Computed values

PET-MAD-S 1.6 (machine-learned potential) run on δ-TiH2 (space group Fm-3m) finished: volume = 7 Å³ per atom [experiment: volume = 7.42 Å³/atom (diffraction)]